DFT results

We ran GGA-PBEsol on Mg$_5$O$_6$Zn (Cmmm) and found that its static dielectric constant κ is 11.7.
When gadolinium orthoaluminate perovskite is calculated with PBE+U, the a-axis length is 5.376 Å, the cell length b is 7.515 Å and the c lattice constant is 5.289 Å. In experiments on it, a = 5.29, b = 7.44, c = 5.25 Å (powder XRD, on the paper's own axes).
When HLiNbO$_6$Ta (R3) is calculated with GGA-PBE, the calculated density is 5.612 g/cm³, the average distance from each atom to its closest neighbor is 1.762 Å, the a-axis length is 5.163 Å, the c lattice constant is 14.53 Å and the average distance from the H site to its 12 nearest neighbors is 2.555 Å.
We ran GGA-PBE on BiCl$_{12}$Cs$_4$Ta (R-3m) (+0.5% (0001) biaxial strain) and found that its a-axis length is 7.811 Å, its calculated density is 3.305 g/cm³, its average distance from each atom to its closest neighbor is 2.771 Å, its distance from tantalum to the closest atom in its first coordination shell is 2.375 Å, its longest Ta bond length in the first coordination shell is 2.375 Å and its lattice strain perpendicular to the (0001) planes is -0.403 %.
We ran GGA-PBEsol on La2PbSnO6 (R-3) (on the lattice of La2PbTiO6) and found that its average distance from each atom to its closest neighbor is 2.137 Å and its average distance from the Sn site to its 6 nearest neighbors is 2.048 Å.
We ran LDA on Fe5Co3Ni2 (P4/mmm) and found that its a-axis length is 2.844 Å, its c lattice constant is 13.07 Å, its calculated density is 9.007 g/cm³ and its average distance from each atom to its closest neighbor is 2.395 Å.
When wurtzite indium monoarsenide (+1.5% (0001) biaxial strain) is calculated with GGA-PBE (remark: without LO-TO splitting), the highest-frequency Γ mode without LO–TO splitting is 193 cm^-1. As measured, InAs (P63mc) has a highest zone-centre phonon of 217.2 cm⁻¹ (nanostructure, 78 K, Raman scattering).
When Cd$_3$Mg$_2$SSe$_5$Zn (P3m1) is calculated with RPBE, the atomic volume is 28.6 Å³/atom.